Simulation summary

Experimentally, BiSe (Fm-3m) at ambient pressure has a volume of 26.87 Å³/atom (diffraction). BiSe (Fm-3m) (at 1 GPa) was studied in rSCAN, where its V/N equals 28.3 Å3/atom.
Experiment gives SnTe (Fm-3m) a volume of 31.45 Å³/atom (diffraction). Within LDA, rocksalt SnTe is found to have a V/N of 30.7 Å3/atom.
monoclinic CoNi3Si4 (Pm) (+3% equibiaxial strain in (010)) was studied in PET-OMAD-S (machine-learned potential), where its V/N equals 11.8 Å3/atom.
hexagonal ordered BiIn0.5Ga0.5O3 (P-6m2) (under 6 GPa) was studied in MACE-MPA-0+D3(BJ) (machine-learned potential), where its V/N equals 13.9 Å3/atom.